Simulation summary

DFT (r2SCAN) run on C14 ZrOs2, (0001) face, top layer a half-occupied layer of Os, then Zr finished: surface energy σ = 3.0 J/m^2
r2SCAN+rVV10 run on Sr2CdAs2 (Cmc21), (130) face, top layer Sr, then Cd finished: isotropic surface stress f (tensile positive) = 0.5 N/m
DD-RSH-CAM run on Zn3O(SO4)2 (P21/m), interstitial O finished: (2+/+) charge transition level above the VBM = 1.34 eV, (2+/+) charge transition level below the CBM = 7.00 eV, (+/0) charge transition level above the VBM = 2.59 eV, (+/0) charge transition level below the CBM = 5.75 eV, (0/2-) charge transition level above the VBM = 5.09 eV, (0/2-) charge transition level below the CBM = 3.25 eV
r2SCAN+U run on Co3Sb4O6F6 (R3) finished: volume = 14 Å³/atom; vs measured: Co3Sb4O6F6 (I-43m): volume 14.38 Å³/atom (293 K, diffraction)
DFT (r2SCAN) run on PbFCl-type LaSF, (111) face, top layer La, then S finished: outward relaxation of surface La atoms relative to the slab center = -0.32 Å
r2SCAN+rVV10 run on Cs4MnAs2S8 (P-1), (001) face, top layer Cs, then MnS finished: surface energy σ = 0.3 J/m^2
r2SCAN+rVV10 with HSE06 band edges run on Ca2AuSb (Fm-3m), Ge on Sb's site, in the growth that favours it most finished: ΔE_f(q = 0) with the Fermi energy at the VBM = 0.36 eV, ΔE_f(q = -1) with the Fermi energy at the VBM = 0.36 eV
hybrid DFT (HSE06) run on Eu3As2S8 (R-3c), (01-12) surface, ending in 2 S over Eu, from the bulk band edges finished: VBM depth below vacuum = 5.1 eV
DFT (r2SCAN) run on BxRu1−xAs (x = 0.933) (F-43m), disordered solid solution finished: E_f = 0.0 eV/atom
DD-RSH-CAM run on KCu4AsS4 (P21), S vacancy, site 2a at 0.34 0.44 0.95 (remark: further charges may be stable) finished: (+/0) charge transition level above the VBM = 0.95 eV, (+/0) charge transition level below the CBM = 1.84 eV
r2SCAN with HSE06 band edges run on CuGePS (R3m), S on P's site, in the growth that favours it most finished: ΔE_f(q = +1) with the Fermi energy at the VBM = 0.80 eV, ΔE_f(q = 0) with the Fermi energy at the VBM = 1.29 eV, ΔE_f(q = -1) with the Fermi energy at the VBM = 2.00 eV
DFT (r2SCAN) run on LuxGd1−xTaO4 (x = 0.375) (P2/c), disordered solid solution finished: average lutetium–oxygen nearest-neighbour (NN) separation = 2.35 Å, average gadolinium–oxygen nearest-neighbour (NN) separation = 2.40 Å